With PBEsol, we obtain for VMoN$_{2}$ (#44) (remark: without LO-TO splitting) a top optical phonon of 642 cm⁻¹.
Calculations on hcp Hf (#194) ([1$\bar{1}$00]–[11$\bar{2}$0] shear strain: +2.25%) with PET-OMat-S (machine-learned potential) (remark: without LO-TO splitting) yield a top optical phonon of 97 cm⁻¹.
With PBEsol, we obtain for AlB2-type NbB$_{2}$ (ε = +1% along [0001], all other strain components zero) (remark: without LO-TO splitting) a top optical phonon of 814 cm⁻¹.
With PET-MAD-S 1.6 (machine-learned potential), we obtain for D022 TiAl$_{3}$ (remark: without LO-TO splitting) a top optical phonon of 345 cm⁻¹.
With PBEsol, we obtain for LiBGeS$_{4}$ (#82) (remark: without LO-TO splitting) a top optical phonon of 670 cm⁻¹.
With r2SCAN, we obtain for NiSi$_{2}$ (#225) (at p = 8 GPa) (remark: without LO-TO splitting) a top optical phonon of 363 cm⁻¹.
Calculations on 3C-SiC (#216) (at p = 10 GPa) with GFN1-xTB (tight binding) (remark: without LO-TO splitting) yield a top optical phonon of 737 cm⁻¹. Measurements on SiC (3C (zinc blende), F-43m) at ambient pressure find a highest zone-centre phonon of 797.5 cm⁻¹ (292 K, FTIR reflectance).
Calculations on Nb3MoN4 (P-6m2) with PET-OMat-S (machine-learned potential) (remark: without LO-TO splitting) yield a top optical phonon of 633 cm⁻¹.